[r2SCAN with spin–orbit coupling] PbUO4 (Pbcm): intrinsic Seebeck coefficient along the a axis at 900 K = 819 μV/K, thermoelectric power of the undoped crystal parallel to the b axis at 900 K = 788 μV/K, intrinsic c-axis thermopower at 900 K = 684 μV/K
[r2SCAN+rVV10] Ba2SiSe5 (Cm) (remark: without LO-TO splitting): highest phonon wavenumber at q = 0 (without LO–TO splitting) = 464 cm-1
[r2SCAN+rVV10] InSiTe (R-3m), at 300 K: frequency at 50% cumulative lattice thermal conductivity = 49 cm-1, frequency at 90% cumulative lattice thermal conductivity = 184 cm-1
[r2SCAN+U and HSE06] SrMoF7 (P2_1): largest thickness-shear coupling k² = 0.7 %, thin-film piezo coefficient e31f (max.) = 0.22 C/m2, maximum piezoelectric energy-harvesting figure of merit (FOM) = 0.54 GPa
[r2SCAN] CdBeSe2 (Pna2_1): convex hull distance ΔE_hull = 26 meV/atom, cohesive energy = 3.31 eV atom⁻¹, mass density = 5.22 g/cc
[r2SCAN+U and HSE06] MgNi4O8 (R-3m): ε∞ = 6.60, ε_ionic = 3.52, refraction index = 2.57, birefringence = 1.106, sub-gap reflectivity R = 0.193, electronic contribution to the polarizability = 21.0 Å³ per formula unit
[r2SCAN+rVV10 and r2SCAN] Sr2Ca2SbAsO (I4mm): frequency of the strongest IR mode = 341 cm-1, intensity of the strongest IR band = 1457 km/mol, total IR intensity = 3470 km/mol, frequency of the highest polar LO mode = 387 cm-1
[r2SCAN+U] BaSrMn2O5 (P4/mmm): vibrational Helmholtz free energy at 50 K = 56 meV/atom, vibrational Helmholtz free energy at 100 K = 55 meV/atom, vibrational Helmholtz free energy at 200 K = 45 meV/atom, vibrational Helmholtz free energy at 298 K = 27 meV/atom, vibrational Helmholtz free energy at 600 K = -68 meV/atom, vibrational Helmholtz free energy at 1000 K = -249 meV/atom
[r2SCAN] CaCu(SeO3)2 (C2/c), at 300 K: lattice component of thermal conductivity (κl) = 3.4 W/mK, κL (isotopically pure) = 3.4 W/mK, polycrystalline lattice thermal conductivity (100 nm grain size) = 2.7 W/mK, lattice component of thermal diffusivity = 1.5 mm²/s, CV per unit volume = 2.25 MJ/(m³ K), anharmonic phonon linewidth as a percentage of phonon frequency (weighted by heat capacity) = 2.4
[r2SCAN] ZnIn2GeN4 (I-42m), at 600 K: median mean free path of heat-carrying phonons = 87 nm, median group velocity vg of the heat carriers = 3.2 km/s, median τph (heat carriers) = 23 ps
[r2SCAN with spin–orbit coupling] HoAl3 (Pm-3m), electrons (remark: The undoped crystal's own electrons and holes change the coefficient by 10 μV/K or more up to 10²¹ per cm³ at 300 K, up to 10²¹ at 600 K and up to 10²¹ at 900 K, and the second set's often at heavier doping and lower temperature too. Those values hang on the overlap, and on giving electrons and holes the same relaxation time. r2SCAN can close a real gap. In the DFT code and without spin-orbit coupling, HSE06 gives these bands no gap): (S²σ/τ)_max at T = 600 K = 0.0044 ×10¹⁰ W/(m K² s), (S²σ/τ)_max at T = 900 K = 0.11 ×10¹⁰ W/(m K² s)
[HSE06 with spin–orbit coupling] LiSr2ReO6 (I4/m), CB electrons: absolute Seebeck coefficient S(T = 300 K) at doping level N = 1e+18 cm⁻³ = -600 μV/K, absolute Seebeck coefficient S(T = 300 K) at doping level N = 1e+19 cm⁻³ = -403 μV/K, absolute Seebeck coefficient S(T = 300 K) at doping level N = 1e+20 cm⁻³ = -215 μV/K, absolute Seebeck coefficient S(T = 300 K) at doping level N = 1e+21 cm⁻³ = -82 μV/K
[r2SCAN] SrCuSeF (P4/nmm): ε(0) = 12.3
[r2SCAN] inverse perovskite Sc3InN: ΔVZP/V_static = 0.57 % of volume, equilibrium volume at 300 K = 17.87 Å3/atom, theoretical density at a temperature of 300 K = 4.90 g/cc, static bulk modulus = 113 GPa, 0 K bulk modulus = 110 GPa, 300 K bulk modulus = 109 GPa [measured: volume 17.60 Å³/atom (diffraction)]
[r2SCAN] MgPtF6 (R-3), at 600 K: κL along a in a single 100 nm grain = 3.5 W/mK, phonon thermal conductivity in the b direction inside one 100 nm grain = 3.5 W/mK, intragranular κ_lat along the c axis (grain size 100 nm) = 4.8 W/mK
[r2SCAN+U] MgFe2O4 (Cmcm): E_form = -2.01 eV atom⁻¹ [measured: MgFe2O4 (magnesioferrite, inverse spinel, Fd-3m): formation enthalpy -1427 kJ/mol (298 K)]
[r2SCAN] MoO3 (R3c): convex hull distance ΔE_hull = 14 meV/atom, cohesive energy = 5.59 eV atom⁻¹, mass density = 4.44 g/cc [measured: MoO3 (molybdite, orthorhombic, Pnma): density 4.692 g/cm³ (294 K); MoO3 (rhombic, Pnma): cohesive energy 5.5367 eV per atom (0 K)]
[r2SCAN] Sn4TeS3 (Pm): powder SHG coefficient = 123 pm/V, largest nonlinear optical coefficient d with fundamental and second harmonic polarised in the same direction = 206 pm/V, Miller's rule coefficient Δ = 0.043 pm/V
[r2SCAN] Rb2TiO3 (Cmce): ε∞ = 2.85, ε_ionic = 4.90, refraction index = 1.69, birefringence = 0.026, sub-gap reflectivity R = 0.065, electronic contribution to the polarizability = 10.9 Å³ per formula unit
[r2SCAN with spin–orbit coupling] Y3ScO6 (R-3), electrons: highest power factor normalised by the relaxation time at 300 K with a Seebeck coefficient of magnitude no less than 100 microvolts per K = 2.9 ×10¹⁰ W/(m K² s)
[r2SCAN] Pb3GeO5 (P21): elastic stiffness constant C46 = 1.8 GPa
[r2SCAN] ScZrN2 (R-3m): Drude plasma energy = 6.5 eV, Fermi velocity vF (rms) = 0.89 ×10⁶ m/s, logarithmic average phonon frequency ω_log = 39 meV, coupling-weighted RMS phonon energy = 46 meV, λ⟨ω²⟩ = 1200 meV², phonon energy at which the cumulative electron-phonon coupling λ(ω) reaches half its total = 39 meV
[r2SCAN+rVV10] Ag2HgGeTe2S2 (Fmm2) (remark: has imaginary modes; without LO-TO splitting): highest phonon wavenumber at q = 0 (without LO–TO splitting) = 340 cm-1
[r2SCAN with spin–orbit coupling] Ga2Te2Se (Cc), CB electrons: absolute Seebeck coefficient S(T = 300 K) at doping level N = 1e+18 cm⁻³ = -398 μV/K, absolute Seebeck coefficient S(T = 300 K) at doping level N = 1e+19 cm⁻³ = -211 μV/K, absolute Seebeck coefficient S(T = 300 K) at doping level N = 1e+20 cm⁻³ = -122 μV/K, absolute Seebeck coefficient S(T = 300 K) at doping level N = 1e+21 cm⁻³ = -69 μV/K